Calculated properties

With SevenNet-0 (machine-learned potential), we obtain for Cu$_2$NiPbS$_4$ [I$\bar{4}$] a heat of formation of -0.25 eV per atom.
With PBEsol, we obtain for CrFeSeTe [P3m1] a mean magnitude of the group velocity on the Fermi surface of 3.004 10⁵ m/s and a largest atomic spin magnetic moment of 2.837 Bohr magnetons.
Calculations on titanium(III) nitride (under uniaxial strain of +1% in the [110] direction) with PET-OMAD-S (machine-learned potential) yield a lowest Γ-point phonon frequency excluding acoustic modes (imaginary reported as negative) of 526.6 1/cm.
With PBE, we obtain for Li$_3$Ag [Fm$\bar{3}$m] a C$_{44}$ of 20.20 GPa and a Voigt-Reuss-Hill Poisson ratio ν$_{VRH}$ of 0.363.
Calculations on HfZrN2 [P4/mmm] (+2% biaxial strain in the (001) plane) with PBEsol yield a calculated E$_{gap}$ of 0.00 eV.
Calculations on germanium-IV with r²SCAN yield a mean atomic volume of 21.2 A^3/atom. As measured, Ge (Fd-3m) has a volume of 22.64 Å³/atom (298 K, diffraction).
With PBEsol, we obtain for B20 manganese silicide a DOS within ~0.2 eV of E$_F$ of 0.689 states/eV per atom, a spin polarisation of the electronic states near the Fermi level of -34.79 % and a largest atomic spin magnetic moment of 0.896 Bohr magnetons. Measurements on it find an ordered moment of 0.4 μB (B20, for Mn, approximate, helical ordered state).
Calculations on BaZrIn$_3$Sn$_3$ [P4mm] with SevenNet-0 (machine-learned potential) (remark: doubtful: it relaxed to a cell whose proportions differ from the given one's by over 8%) yield a mean atomic volume of 27.7 A^3/atom.
Calculations on Bi$_2$FeAlO$_6$ [R3] ((11$\bar{2}$0) in-plane biaxial strain of +2.4%) with revTPSS yield a largest atomic spin magnetic moment of 3.977 Bohr magnetons.
Calculations on BiInN$_2$ [R$\bar{3}$m] with LDA (remark: doubtful: it includes the strain energy of another functional's geometry) yield a heat of formation of 0.35 eV per atom.
Calculations on ordered Sn$_{0.5}$Ge$_{0.5}$O$_2$ [P2$_1$/c] ((100) in-plane biaxial strain of -1.5%) with rigid-ion Morse (force field) yield a mean atomic volume of 10.4 A^3/atom.
With EAM (force field), we obtain for C11b TaNi$_2$ ((100) in-plane biaxial strain of +0.75%) (remark: without LO-TO splitting) a highest Γ-point phonon frequency of 251 1/cm.
With MACE-MPA-0 (machine-learned potential), we obtain for Ni$_3$Cu$_3$Sn$_2$ [Pmm2] (under uniaxial strain of +0.5% in the [001] direction) a mean atomic volume of 13.6 A^3/atom.
With PBE, we obtain for ordered Sn$_{0.5}$Ge$_{0.5}$P [I$\bar{4}$2d] a heat of formation of 0.14 eV per atom.
With SevenNet-0 (machine-learned potential), we obtain for EuZrS$_2$F$_2$ [P4mm] a mean atomic volume of 16.1 A^3/atom.
Calculations on Ru$_2$Cu [Fm$\bar{3}$m] with PBE yield a mean atomic volume of 15.2 A^3/atom.
With rev-vdW-DF2, we obtain for VMoSe$_4$ [P$\bar{6}$m2] a density of 6.318 g/cc, an average nearest-neighbor distance ⟨d$_{NN}$⟩ of 2.516 Å, a lattice parameter a of 3.311 Å, a c lattice constant of 12.81 Å and an average distance from the V site to its 6 nearest neighbors of 2.491 Å.
With optB88-vdW, we obtain for zinc-blende SiGe [F-43m] a calculated lowest direct band-gap energy E$_{dir}$ of 1.371 eV.
Calculations on ordered Ge$_{0.5}$Si$_{0.5}$O$_2$ [Cmmm] (under uniaxial strain of +3% in the [100] direction) with r²SCAN yield a mean atomic volume of 8.7 A^3/atom.
With PBEsol, we obtain for Pb4SSe3 [I4/mmm] a mean atomic volume of 27.5 A^3/atom.
Calculations on TaNiSi$_2$ [Pmm2] (fixed HfNiSi$_2$ cell) with SCAN yield a DOS within ~0.4 eV of E$_F$ of 0.449 states/eV per atom.
Calculations on Ca$_2$TiZrO$_6$ [P4/mmm] (pressurized to 4 GPa) with r²SCAN yield a change in cell volume of -2.105 %.
With PBEsol, we obtain for LaYSc$_2$O$_6$ [P4/mmm] an average electron effective mass of 0.58 mₑ.
Calculations on V$_2$IrC$_2$ [Cmcm] with PBE yield a net magnetization of 0.00 μ_B/atom.
Calculations on HgMnSSe [Cm] ((001) in-plane biaxial strain of +4.5%) with LDA yield a largest atomic spin magnetic moment of 4.031 Bohr magnetons.
Calculations on Ti$_3$CN$_2$ [P$\bar{3}$m1] ((0001) in-plane biaxial strain of +1%) with CHGNet 0.3.0 (machine-learned potential) yield a mean atomic volume of 9.9 A^3/atom.
With PBE+U, we obtain for EuClI [Pnma] a calculated gap between occupied and unoccupied bands at the sampled k-points (may overestimate the band gap, reported as 0 below 0.1 eV) of 2.93 eV.
With PBEsol, we obtain for Fe$_3$CoPt$_8$ [P2/m] (remark: not the ground state) a net magnetization of 1.15 μ_B/atom.
Calculations on ordered W$_{0.5}$Mo$_{0.5}$N [Pmm2] (uniaxial ε_[010] = +1.5%, ε$_⊥$ = 0) with PBEsol yield a DOS within ~0.2 eV of E$_F$ of 0.521 states/eV per atom, a mean magnitude of the group velocity on the Fermi surface of 5.397 10⁵ m/s, an E(ε) − E(0) of 5.074 meV per atom and a uniaxial stress (tension positive) of 11.16 GPa.
With PBE, we obtain for ZrTaC$_2$ [R$\bar{3}$m] a DOS within ~0.4 eV of E$_F$ of 0.283 states/eV per atom.
Calculations on Ni$_2$AgCuSn$_4$ [P2/m] with WC yield a DOS within ~0.2 eV of E$_F$ of 0.409 states/eV per atom.
Calculations on HfTiC2 [C2/m] with r²SCAN yield a DOS within ~0.2 eV of E$_F$ of 0.126 states/eV per atom.